Computed values

NbSe2 (space group #194) | PBE+D3(BJ) | volume 20.6 Å³/atom [measured: volume 21.44 Å³/atom (diffraction)]
PdTe2 (space group P-3m1), neutral O interstitial, 27-atom cell, Pd-rich | DFT (PBE) (remark: doubtful: it includes the strain energy of another functional's geometry) | formation energy 0.82 eV
ThGeTe (space group #139), (1 0 0) surface plane, slab thickness = 6.3 Å | DFT (PBEsol) (remark: doubtful: the cells may differ in a second way, such as a distortion that only some of them made, so their differences needn't come from the stated change) | work function 3.93 eV
HfWO4 (space group #31), (0 1 0) surface plane, slab thickness = 9.8 Å | PET-OMAD-S (machine-learned potential) | surface energy 1.19 J/m2
Ti3Co3Ge2Si (space group #143), neutral V_{Co}, 27-atom supercell, elemental reference states | DFT (r2SCAN) (remark: doubtful: it includes the strain energy of another functional's geometry) | formation energy 1.58 eV
Sb2Se2Te (space group #160), P_{Te}, sublattice concentration 1/7 | PBE+D3(BJ) | substitution energy 0.93 eV
Ge5Si7 (space group #8), neutral Cu_{i}, supercell of 24 atoms | DFT (PBE) | largest shift of a host atom 0.087 Å
BaSr4Ta2Nb2O15 (space group #156) | SevenNet-l3i5+D3(BJ) (machine-learned potential) | volume 13.8 Å³/atom
InP (space group P4/nmm), sheet, 1 layer | PBE+D3(BJ) | computed band gap 0.00 eV [measured: bulk InP (F-43m): band gap 1.34 eV (298 K)]
BeZnS2 (space group #160) | DFT (PBEsol) | lattice constant a 3.606 Å | lattice constant c 17.76 Å | density 3.451 g/cm³ | mean distance to the nearest neighbour 2.151 Å | shortest distance between two atoms 2.079 Å
Li2SnN2 (space group P-3m1), (10-11) surface, 5.1 Å film | DFT (PBE) | ionization potential 3.82 eV
AlB2-type MgB2 (space group #191), (11-20) surface plane, slab thickness = 7.6 Å | vdW-DF-cx | density of states within about 0.2 eV of the Fermi level 0.322 states/eV per atom
BiSbSe2Te (space group #160), sheet, thickness 1 layer | optB88-vdW (remark: doubtful: it includes the strain energy of another functional's geometry) | formation energy -0.17 eV/atom
1T-TaSe2 (space group #164), In_{Ta}, biaxial ε∥ = -3% on (0001), doping level 1/9 | PBE+D3(BJ) | substitution energy 3.12 eV
SbAsO4, Cl_{O} (site 3 of 3) in a sheet, sublattice concentration 1/16 | HSE06@PBE (remark: doubtful) | ionization potential 6.13 eV
zinc-blende GaP, (1 1 0) surface plane, slab thickness = 3.8 Å | PBE+D3(BJ) | surface energy 0.82 J/m2 [measured: surface energy 1.9 J/m² (zinc-blende, (110) face)]